| Compound | Symmetry | Case | Functional | Average volume per atom [Å^3/atom] | measured |
|---|---|---|---|---|---|
| Ag2HgSnTe4 | Fmm2, #42 | - | PBEsol | 32.9 | - |
| TaFe3 | Fm-3m, #225 | - | PBEsol | 12.3 | - |
| BaPd2Ga | Pmmn, #59 | - | HSE06 | 23.8 | - |
| Fe2Co5Ni | I4/mmm, #139 | uniaxially strained by -1% along [001] | PET-OMat-S (machine-learned potential) | 11.0 | - |
| Mg3MoN4 | Pmn2_1, #31 | under biaxial strain of -0.75% in the (010) plane | SevenNet-0 (machine-learned potential) | 13.0 | - |
| SbAs3Se6 | P2_1/m, #11 | uniaxially strained by +0.8% along [100] | r²SCAN+D3(BJ) | 25.6 | - |
| WCo5 | Cmmm | - | r²SCAN | 11.3 | - |
| HfMo3W2N6 | P3m1 | - | PBEsol | 10.1 | - |
| K2O | Pnma | - | r²SCAN | 19.8 | K2O (Fm-3m): volume 22.22 Å³/atom (diffraction) |
| Hf2IrSi2 | C2/m, #12 | - | PBEsol | 16.2 | - |
| Hg2Zn4S3Se3 | P3m1 | - | r²SCAN | 23.2 | - |
| Cd2LuSbO6 | C2/m | - | PBEsol | 12.7 | - |
| TaWMo4CuIr | Pmm2, #25 | under biaxial strain of +2% in the (010) plane | PBEsol | 15.5 | - |
| MgCdGe2As4 | C2, #5 | ordered I-4 structure | SevenNet-l3i5+D3(BJ) (machine-learned potential) | 24.9 | - |
| Sn2C13Si | P3m1, #156 | - | GFN1-xTB (tight binding) | 8.5 | - |
| YbPt | Pm-3m, #221 | under biaxial strain of +1.2% in the (111) plane | r²SCAN+rVV10 | 19.3 | unstrained YbPt (Pnma): volume 20.63 Å³/atom (diffraction) |